Within PBEsol, cubic Cs<sub>2</sub>SeBr<sub>6</sub> (space group Fm-3m, no. 225) (uniaxial [111] strain of -1.2%) is found to have a volume of 33.6 Å³/atom.
monoclinic LuInTa<sub>2</sub>O<sub>8</sub> (space group P2, no. 3) ((001)-plane biaxial strain: -1.5%) was studied in PBEsol, where its volume equals 12.0 Å³/atom.
Within PBE+SOC, NaCl-type NaBr is found to have a volume of 27.4 Å³/atom. As measured, it has a volume of 26.64 Å³/atom (diffraction).
Within LDA, Cu2InGaO4 (space group P-3m1) is found to have a volume of 12.1 Å³/atom.
orthorhombic AgFeF<sub>4</sub> (space group Cmmm, no. 65) was studied in MACE-MPA-0 (machine-learned potential), where its volume equals 15.4 Å³/atom.
Within GFN1-xTB (tight binding), CuPt-ordered Ga<sub>0.5</sub>Al<sub>0.5</sub>As is found to have a volume of 22.8 Å³/atom.
Within PBEsol, CaBe2Ge2-type SrPt<sub>2</sub>As<sub>2</sub> ((100)-plane biaxial strain: -0.8%) is found to have a volume of 19.5 Å³/atom.
Within PET-OMat-S+D3(BJ) (machine-learned potential), Mo2Se3Te (space group P3m1) (P3m1 order with 24% unlike pairs) is found to have a volume of 20.8 Å³/atom.
Within PBEsol, trigonal Hf<sub>3</sub>Mo<sub>2</sub>CrN<sub>6</sub> (space group P3m1, no. 156) (uniaxial [11-20] strain of -2%) (remark: not the ground state) is found to have a volume of 10.4 Å³/atom.
Within PBE+D3(BJ), hexagonal Mo<sub>3</sub>SnS<sub>8</sub> (space group P-6m2, no. 187) is found to have a volume of 18.3 Å³/atom.
Within r2SCAN, monoclinic W<sub>2</sub>CO (space group Cc, no. 9) (under 6 GPa) is found to have a volume of 10.4 Å³/atom.
Within PBEsol, Na6SiWO8 (space group P2) (-1% biaxial strain in the (100) plane) is found to have a volume of 11.5 Å³/atom.
tetragonal Ta<sub>2</sub>ZrC<sub>3</sub> (space group I4/mmm, no. 139) was studied in PET-MAD-S 1.6 (machine-learned potential), where its volume equals 11.7 Å³/atom.
Within PBEsol, tetragonal TaVSe<sub>5</sub> (space group I4mm, no. 107) (under 4.5 GPa) is found to have a volume of 32.0 Å³/atom.
Within PBEsol, cubic BaSnO3 (space group Pm-3m) is found to have a volume of 14.0 Å³/atom. Experiment gives BaSnO3 (Pm-3m) a volume of 13.87 Å³/atom (diffraction).
tetragonal KScTi<sub>2</sub>O<sub>6</sub> (space group I-42m, no. 121) (under 3 GPa) was studied in PBEsol, where its volume equals 10.7 Å³/atom.
Within PBE, wurtzite GaP (space group P6<sub>3</sub>mc, no. 186) (uniaxial [11-20] strain of +2.4%) is found to have a volume of 21.6 Å³/atom. In experiments on unstrained GaP (F-43m), the volume is 20.24 Å³/atom (diffraction).
Within PBE+D3(BJ), tetragonal LiBO<sub>2</sub> (uniaxial [001] strain of -0.5%) is found to have a volume of 7.2 Å³/atom. In experiments on unstrained LiBO2 (P21/c), the volume is 9.26 Å³/atom (diffraction).
ScVGe4 (space group F222) (+0.5% biaxial strain in the (010) plane) was studied in PBE, where its volume equals 16.7 Å³/atom.
Within PBE, tetragonal NaBiSn<sub>2</sub>O<sub>6</sub> (space group P4mm, no. 99) is found to have a volume of 14.9 Å³/atom.
Within GFN1-xTB (tight binding), trigonal ordered Si<sub>0.5</sub>Sn<sub>0.5</sub> (space group P-3m1, no. 164) is found to have a volume of 26.4 Å³/atom.
Within EAM (force field), Fe3Co2Ni (space group P4/mmm) is found to have a volume of 11.4 Å³/atom.
monoclinic ordered Sn<sub>0.375</sub>Si<sub>0.125</sub>Ge<sub>0.5</sub> (space group Cm, no. 8) was studied in GFN1-xTB (tight binding), where its volume equals 26.9 Å³/atom.
Hf3Ta2Nb2N7 (space group R3m) was studied in PET-OMAD-S (machine-learned potential), where its volume equals 10.8 Å³/atom.